DFT results

At the PET-OMat-S (machine-learned potential) level, CsCu2I3 (Cmcm) (+0.75% biaxial strain in the (010) plane) shows a volume per atom of 38 Å³ per atom. When unstrained CsCu2I3 (Cmcm) is measured, the volume is 35.30 Å³/atom (diffraction).
At the PBE level, Si3GeSn2 (#44) shows a volume per atom of 26 Å³ per atom.